Simulation summary

r²SCAN+rVV10, at 0 K, by one route predicts that Cs₂LiCl₃ (cesium lithium chloride) (space group Cmcm) has a spontaneous polarisation of 0.0 μC/cm².

r²SCAN+rVV10 predicts that ThBi₂O₃S₂ (space group P4/nmm) has a DOS effective mass of electrons mde of 1.18 m_e, an electron effective mass in the lightest direction of 0.16 m_e, a vertical energy gap from the conduction band edge to the next band up of 0.13 eV, a m*_DOS,h of 1.08 m_e, a mh* along the lightest direction of 0.13 m_e and a VB1–VB2 splitting at the VBM of 0.12 eV.

G0W0 with spin-orbit coupling gives BiKOCl₂ (space group Cmcm) a computed band-gap energy of 5.5 eV.

r2SCAN meta-GGA gives intermetallic LiOs₂Rh₂ (space group R3̄m) an enthalpy of formation of 0.0 eV per atom.

r2SCAN meta-GGA predicts that tetragonal TaAgO₃ has an electron effective mass m* of 0.46 m_e.

phonons alone in r²SCAN, at 300 K predicts that intermetallic SrPd₂Zn₂ (space group I4/mmm) has a r2SCAN electron mean free path at 300 K of 16.4 nm.

r2SCAN meta-GGA predicts that intermetallic Pt₂PbBi (space group P6̄m2) has a ρ of 14.74 g/cm3, an E_compound − E_competing phases of -2 meV atom⁻¹, an atomization energy per atom of 4.41 eV per atom and a density of states at the Fermi energy of 0.42 per eV per atom.

In the lab, CN (Pbca) shows a highest zone-centre phonon of 2340 cm⁻¹ (20 K, Raman spectroscopy). r2SCAN meta-GGA predicts that CN (space group Pnnm) (remark: without LO-TO splitting) has a highest Γ-point phonon frequency of 1351 cm⁻¹.

As measured, Sm2SiO4Te (orthorhombic) has a density of 7.096 g/cm³ (single crystal, 115 K, calculated from X-ray cell). r2SCAN meta-GGA predicts that Sm₂SiO₄Te (space group Pbcm) has a ρ of 6.98 g/cm3 and an E_compound − E_competing phases of -21 meV atom⁻¹.

optB86b-vdW gives CsZnSb (cesium zinc antimonide) (space group P6₃/mmc) a ρ of 4.94 g/cm3 and an E_compound − E_competing phases of -73 meV atom⁻¹.

r²SCAN+rVV10 predicts that Li₂BeF₄ (lithium beryllium fluoride) (space group Cmcm) has a frequency of the softest optical mode at the Brillouin-zone center of -17 cm⁻¹ and a highest zone-centre vibrational frequency including the LO shift of 923 cm⁻¹.

r²SCAN+rVV10 predicts that PbTm₂Se₄ (lead thulium selenide) (space group Pnma) (temperature: 300) has a largest eigenvalue of κ_lat (r2SCAN, phonon BTE, T = 300 K) of 1.00 W/m·K, a κL (avg., isotopically pure, 300 K, r2SCAN-BTE) of 0.67 W/m·K, a relative weight of four-phonon processes in the scattering of heat-conducting phonons at 300 K (r2SCAN Boltzmann transport) of 20 % and a cutoff MFP giving half of the total lattice thermal conductivity at 300 K by the BTE with the r2SCAN meta-GGA of 4.1 nm.

HSE06 hybrid DFT predicts that KBaInAs₂ (potassium barium indium arsenide) (space group Ima2) has an average volume per atom of 33 Å^3/atom.

r2SCAN meta-GGA gives Ga₆S₇ (gallium sulfide) (space group P3̄m1) an enthalpy of formation of -0.8 eV per atom.

Boltzmann equation in PET-MAD, on a structure that the potential relaxed and DFT didn't predicts that ScAlCO (space group R-3m) (temperature: 300) has a mean LTC at 300 K (phonon Boltzmann equation, machine-learned force field) of 26.91 W/m·K, a largest principal value of the lattice thermal conductivity tensor at 300 K (machine learning interatomic potential, phonon BTE) of 32.71 W/m·K, a LTC in the most thermally resistive direction at 300 K from the phonon Boltzmann equation with MLIP force constants of 15.3 W/m·K, a ratio of maximum to minimum directional lattice thermal conductivity at 300 K from the Boltzmann transport equation with a machine learning interatomic potential of 2.14, a directionally averaged lattice thermal conductivity κL of the isotopically pure crystal at 300 K from the phonon BTE with an ML potential of 26.95 W/m·K and a mode-averaged relative phonon linewidth ⟨Γ/ω⟩ (MLFF + BTE, 300 K) of 0.8 %.

r2SCAN meta-GGA gives intermetallic Nb₂AuZn₃ (space group R3̄m) an average volume per atom of 16 Å^3/atom.

r2SCAN meta-GGA predicts that BaSr₂TiO₅ (barium strontium titanium oxide) (space group Immm) has a ρ of 5.37 g/cm3, an E_compound − E_competing phases of 29 meV atom⁻¹ and an atomization energy per atom of 5.94 eV per atom.

r2SCAN meta-GGA gives CuBi (space group Pmma) a solar absorptivity of a planar surface of 38 % and an intermediate principal plasma energy normalized to the largest of 0.87.

r2SCAN meta-GGA predicts that Lu2W3Os (space group R-3m) has an average volume per atom of 19 Å^3/atom.

HSE06 hybrid DFT predicts that NaAgRh2O4 (space group P2/m) has a computed band-gap energy of 2.2 eV.

AMSET in r²SCAN with spin-orbit coupling predicts that CsRbSn₂O₃ (cesium rubidium tin oxide) (space group R3̄m) (temperature: 300, carriers: holes, doping: 19) has an AMSET hole drift mobility at T = 300 K of 50 cm² V⁻¹ s⁻¹, an AMSET thermopower at 300 K for 10¹⁹ cm⁻³ hole doping of 150 μV K⁻¹ and a peak thermoelectric power factor (PF) for holes calculated with AMSET at 300 K of 3.5 μW/(cm K²).

r²SCAN, of the electrons alone, at long wavelengths gives CsLiWO₄ (cesium lithium tungsten oxide) (space group Cc) a refraction index of 1.571 and a refractive index anisotropy (Δn) of 0.004.

r²SCAN+rVV10 gives CsCuMgTe2 (space group I-4m2) a ρ of 5.12 g/cm3, an E_compound − E_competing phases of 13 meV atom⁻¹ and an atomization energy per atom of 3.25 eV per atom.

a constant relaxation time in r²SCAN with spin-orbit coupling gives LiTb₃SnTe₃ (lithium terbium tin telluride) (space group Pm3̄m) (temperature: 300, doping: 20) a constant-relaxation-time thermoelectric power for 10²⁰ electrons/cm³ at 300 K of -58 μV K⁻¹ and a CRTA Seebeck coefficient α at a p-type carrier density of 10²⁰ cm⁻³ and 300 K of 26 μV K⁻¹.

Measurements on PrCoO3 (perovskite, Pnma) find a density of 7.575 g/cm³ (from unit-cell volume). r2SCAN meta-GGA predicts that PrCoO₃ (praseodymium cobalt oxide) (space group R3̄c) has a ρ of 7.60 g/cm3 and an E_compound − E_competing phases of -45 meV atom⁻¹.

r2SCAN meta-GGA predicts that Ag₃IrC₆N₆ (space group P3̄1m) has an average volume per atom of 19 Å^3/atom.

r²SCAN+rVV10 predicts that Sr3Mn4Hg2P6 (space group C2/m) has a maximum atomic magnetic moment μ_max of 3.78 Bohr magnetons, a spontaneous magnetization of 0.00 T and a FM stabilisation energy against the most favourable competing order of -368 meV per magnetic atom.

r2SCAN meta-GGA predicts that intermetallic LaCu₂Sn₂ (space group P4/nmm) has a computed band-gap energy of 0.0 eV.

r2SCAN meta-GGA gives ScMo3B4 (space group Amm2) an average volume per atom of 11 Å^3/atom.

r²SCAN, from the Fermi surface predicts that YCoB₂ (yttrium cobalt boride) (space group Pnma) has a ⟨ωp⟩ of 1.37 eV.

r²SCAN+rVV10 with independent particles and HSE06's gap, where absorption reaches 1 per μm gives NaCaTaS4 (space group Pnma) (remark: by direct transitions alone, 0.08 eV above the indirect gap) a photon energy at which the absorption coefficient reaches 1 μm⁻¹ of 3.67 eV.

PBEsol with the coupling to phonons gives CoZrGeH (space group P4/nmm) a γ of 5.30 mJ/(mol K²).